Computed values

bcc Hg, (001)-oriented surface, film thickness 7.6 Å
functional: DFT (PBE)
mean nearest-neighbour distance: 3.512 Å
slab thickness between the outermost nuclei: 6.670 Å
shortest interatomic contact: 3.512 Å

monoclinic BiSn3Ni3 in Cm
functional: DFT (r2SCAN)
shortest interatomic contact: 2.543 Å

wurtzite SiGe, (11-20)-oriented surface, slab thickness 11.9 Å, H-passivated
functional: DFT (PBE)
ionisation energy: 4.52 eV

tetragonal InAlSb2 in P4/mmm
functional: DFT (PBE)
remark: doubtful: it includes the strain energy of another functional's geometry
energy of mixing ΔE_mix (reference states: InSb and AlSb, both in space group Fm-3m): 35.65 meV per atom

C, substitutional O dopant (O_C) in a sheet, 1/32 substitution
functional: PBE+rVV10L
electron affinity: 3.51 eV

monoclinic GeSi2N4 in Pm, B dopant on a Ge site (B_Ge) (site 1 of 2), 1/4 substitution
functional: DFT-LDA
remark: doubtful
total spin moment ms of the cell: 0.000 μB
maximum site-projected spin moment: 0.000 μB

Co2Sb in P4/nmm
functional: AM05
density of states within about 0.4 eV of the Fermi energy: 1.367 states/eV per atom
spin polarization near the Fermi level: -41.71 %
maximum site-projected spin moment: 0.904 μB

rhombohedral BiSbSeTe2 in R3m, atomically thin sheet, 1-layer
functional: HSE06@PBE
calculated band-gap energy: 1.12 eV

rhombohedral Li4SrCTe in R3m, (11-20)-oriented surface, film thickness 4.3 Å
functional: DFT (PBE)
remark: doubtful: the cells may differ in a second way, such as a distortion that only some of them made, so their differences needn't come from the stated change
electron affinity: 2.56 eV

cubic PdSe2 in Pa-3, Bi dopant on a Se site (Bi_Se), Bi doping level: 6.25%
functional: rVV10
cell length a: 6.371 Å
average bond length at the dopant site (4 nearest neighbors): 2.763 Å
lattice volume change on a per-atom basis: 1.653 %

LuYIr6B3C in P-6m2
functional: SevenNet-l3i5 (machine-learned potential)
remark: doubtful: the cell and its end members may not have kept one structure
energy of mixing ΔE_mix (reference states: LuYIr6B4 and LuYIr6C4, both in space group P6/mmm): 3.263 meV per atom

CsCl-type TlI in Pm-3m, neutral I vacancy, 32-atom cell
functional: DFT (r2SCAN)
average outward relaxation of the first-neighbor shell around the defect: 0.149 Å
maximum change in position of a host atom: 0.176 Å

SnSi5C6 in Cm, B substituting for Si (site 3 of 5), 1 in 10
functional: revTPSS
remark: doubtful: it includes the strain energy of another functional's geometry
substitution energy E_sub: 2.16 eV

orthorhombic CuAgS in Pnma, Se dopant on a S site (Se_S), 1/8 substitution
functional: PET-OMat-S (machine-learned potential)
substitution energy E_sub: 0.16 eV

hexagonal FeCo in P-6m2
functional: SevenNet-0 (machine-learned potential)
cell volume per atom: 11.3 Å³ per atom
experimental value: FeCo (Pm-3m): volume 11.66 Å³/atom (diffraction)

tetragonal SnSiO4 in P-42_1m, (100)-oriented surface, film thickness 4.5 Å
functional: HSE06@PBE
ionisation energy: 9.33 eV

hexagonal NbTa3Se8 in P-6m2
functional: PBE+D3(BJ)
heat of formation: -0.83 eV per atom

orthorhombic LiHS in Pmc2_1, Mn dopant on a Li site (Mn_Li), Mn doping level: 25%
functional: DFT (r2SCAN)
total spin moment ms of the cell: 4 μB
maximum site-projected spin moment: 3.878 μB

ZrTiC2 in R-3m, (11-20) surface, 4.8 Å film
functional: DFT (r2SCAN)
density of states within about 0.2 eV of the Fermi energy: 0.455 states/eV per atom

AlNbO4 in Pbcn, (010) surface, 11.3 Å film
functional: DFT (PBEsol)
calculated band-gap energy: 2.75 eV

CsCl-type RhMg in Pm-3m, (110)-oriented surface, film thickness 6.5 Å
functional: MACE-MPA-0 (machine-learned potential)
surface energy γ: 1.48 J/m²

InGaSe2 in R3m, sheet, 3 layers
functional: PBE+D3(BJ)
mean nearest-neighbour distance: 2.572 Å
thickness between the outermost atoms: 21.43 Å
average spacing between adjacent layers: 8.154 Å

tetragonal RuTiSr2O6 in I4/m
functional: DFT (PBEsol)
density of states within about 0.4 eV of the Fermi energy: 0.302 states/eV per atom
spin polarization near the Fermi level: -38.21 %
maximum site-projected spin moment: 1.320 μB

trigonal ReMoS3Se in P3m1, Sb dopant on a Se site (Sb_Se), 1/4 substitution
functional: PBE+rVV10L
remark: doubtful: it includes the strain energy of another functional's geometry
substitution energy E_sub: -0.10 eV

trigonal SnSi4C3Ge2 in P3m1, neutral Ge-on-Si antisite (Ge_Si) (site 1 of 4), 30-atom host supercell
functional: rev-vdW-DF2
density of states within about 0.4 eV of the Fermi energy: 0.172 states/eV per atom

tetragonal In4AsP2Sb in P-42m
functional: GFN1-xTB (tight binding)
ω_max(Γ) of the simulation cell: 321.8 1/cm
energy of mixing ΔE_mix (reference states: In4P3Sb and In4As3Sb, both in space group P-43m): -10.25 meV per atom

CoNiGeSi3 in R3m
functional: DFT (PBE)
density of states within about 0.4 eV of the Fermi energy: 0.244 states/eV per atom

hexagonal LaSrGe4 in P6/mmm, (11-20)-oriented surface, film thickness 8.7 Å
functional: DFT-LDA
calculated band-gap energy: 0.00 eV

modderite (CoAs), (010)-oriented surface, film thickness 5.1 Å
functional: DFT (PBEsol)
mean nearest-neighbour distance: 2.235 Å
slab thickness between the outermost nuclei: 3.508 Å
shortest interatomic contact: 2.215 Å

Hf3S2Se2Te2 in C2/m
functional: rev-vdW-DF2
remark: doubtful: the average over energy may be far from the value at the Fermi level itself, and can even change the other way
density of states within about 0.2 eV of the Fermi energy: 0.088 states/eV per atom

hexagonal TlMo3Te3 in P6_3/m, (0001)-oriented surface, film thickness 9.2 Å
functional: rSCAN
remark: doubtful: it includes the strain energy of another functional's geometry
surface energy γ: 0.78 J/m²

hexagonal AuScSi in P-6m2, Ti dopant on a Sc site (Ti_Sc) (site 1 of 2), Ti doping level: 25%
functional: DFT (PBEsol)
density of states within about 0.4 eV of the Fermi energy: 0.349 states/eV per atom